Computed values

Calculations on Ca2La3YO8 (Amm2) with PBEsol (remark: doubtful) yield a harmonic mean of the directional hole effective masses of 1.168 mₑ. Calculations on orthorhombic VPd3 intermetallic (Fmmm, #69) (biaxially strained by +1% in the (001) plane) with MEAM (force field) yield an atomic volume of 14.6 Å³/atom. In experiments on unstrained VPd3 (I4/mmm), the volume is 14.34 Å³/atom (diffraction). Calculations on Ca5MgTe5S (Cm) with evGW0@r2SCAN yield a calculated lowest direct bandgap of 3.619 eV. Calculations on monoclinic CaMgHg2Zn3S7 (Cm, #8) (at 0.5 GPa) with PBEsol yield an atomic volume of 22.5 Å³/atom.